Crystal, Space group, Method, Isotropic Migdal–Eliashberg critical temperature [K], lab value
AuCu3-type Sn₃Y, Pm-3m, isotropic Eliashberg theory in r2SCAN, 7.5, -
La₃Ga intermetallic, Pm-3m, isotropic Eliashberg theory in r2SCAN, 16.1, superconducting temperature 5.84 K (Cu3Au type)
LiCoSi (lithium cobalt silicide), P4/nmm, isotropic Eliashberg theory in PBEsol, 0.0, -
gamma2′-AuCd, -, isotropic Eliashberg theory in PBEsol, 0.0, -
LaNiPb, I41md, isotropic Eliashberg theory in PBEsol, 2.3, -
PdSb₅ (palladium antimonide), P-3m1, isotropic Eliashberg theory in PBEsol, 5.4, -
L10 GaTi, -, isotropic Eliashberg theory in PBEsol, 0.1, -
C49 HfSi₂, Cmcm, isotropic Eliashberg theory in PBEsol, 0.0, -
LiTi₃P₄ (lithium titanium phosphide), R-3m, isotropic Eliashberg theory in PBEsol, 2.0, -
LaAc₃Ni₂Pd₂ intermetallic, Pmm2, isotropic Eliashberg theory in PBEsol, 0.5, -
CaRu₂As₂ (calcium ruthenium arsenide), I4/mmm, isotropic Eliashberg theory in PBEsol, 0.0, -
Ti₂TaRe intermetallic, I4/mmm, isotropic Eliashberg theory in PBEsol, 7.0, -
In₂Pb₄Sn intermetallic, I4/mmm, isotropic Eliashberg theory in PBEsol, 5.1, -
SrCaRh₄ intermetallic, F-43m, isotropic Eliashberg theory in r2SCAN, 17.5, -
CaTiPd₂ intermetallic, P4/mmm, isotropic Eliashberg theory in r2SCAN, 0.0, -
SrBiSb (strontium bismuth antimonide), P2₁/m, isotropic Eliashberg theory in PBEsol, 0.6, -
Hf₂ReAg intermetallic, P4/mmm, isotropic Eliashberg theory in PBEsol, 0.4, -
LaPd₅ intermetallic, Cmmm, isotropic Eliashberg theory in PBEsol, 0.0, -
Th₂Cu intermetallic, I4/mcm, isotropic Eliashberg theory in PBEsol, 3.1, superconducting temperature 3.49 K
GeNb₁₂Sb₂Sn, Fm-3, isotropic Eliashberg theory in r2SCAN, 19.6, -
C15 LaPt2, Fd-3m, isotropic Eliashberg theory in r2SCAN, 0.0, superconducting temperature 0.46 K
LaBe₂Al intermetallic, R3m, isotropic Eliashberg theory in PBEsol, 0.3, -
Heusler Ag₂InLi, Fm-3m, isotropic Eliashberg theory in PBEsol, 0.1, -
Y2ReRu3, P63/mmc, isotropic Eliashberg theory in PBEsol, 7.4, -
CaC (calcium carbide), C2/m, isotropic Eliashberg theory in PBEsol, 0.1, -
ErNb₃C₄ (erbium niobium carbide), R-3m, isotropic Eliashberg theory in r2SCAN, 15.1, -
CaF2-type Al₂Pt, -, isotropic Eliashberg theory in PBEsol, 0.3, superconducting temperature 0.5 K (CaF2 type)
MgInBiH, P4/nmm, isotropic Eliashberg theory in PBEsol, 3.9, -
Cu2ScS4, P-3m1, isotropic Eliashberg theory in PBEsol, 0.0, -
Tc₂Be intermetallic, I4/mcm, isotropic Eliashberg theory in PBEsol, 1.6, -
fluorite O₂Pa, -, isotropic Eliashberg theory in PBEsol, 0.2, -
Hg6In5, P4/mmm, isotropic Eliashberg theory in PBEsol, 4.9, -